{"formula": "monoclinic Sr₃Ge₂P₄", "sg": "P2₁/c, no. 14", "case": "start: r²SCAN", "xc": "GW (G0W0@r2SCAN)", "calculated energy gap [eV]": 1.8}
{"formula": "orthorhombic Cu₄YBa₂O₈", "sg": "Cmmm, no. 65", "xc": "r²SCAN", "calculated energy gap [eV]": 0.0}
{"formula": "CdGa4As4S", "sg": "R3m", "xc": "HSE", "calculated energy gap [eV]": 1.2}
{"formula": "tetragonal In₅AgTe₈", "sg": "P4̄2m, no. 111", "experimental value": "band gap = 1.11 eV (optical)", "xc": "HSE", "calculated energy gap [eV]": 1.1}
{"formula": "InV2O5", "sg": "C2/c", "xc": "HSE", "calculated energy gap [eV]": 1.1}
{"formula": "tetragonal Al₂C₂N₂", "sg": "P4̄m2, no. 115", "xc": "evGW0", "calculated energy gap [eV]": 3.4}
{"formula": "orthorhombic Cu₂SiS₃", "sg": "Cmc2₁, no. 36", "experimental value": "Cu2SiS3 (Cc): band gap = 2.56 eV (powder)", "xc": "DD-r2SCANH with spin-orbit coupling", "calculated energy gap [eV]": 2.4}
{"formula": "trigonal Zr₄BaTe₈", "sg": "P3̄m1, no. 164", "xc": "r2SCAN+rVV10", "calculated energy gap [eV]": 0.0}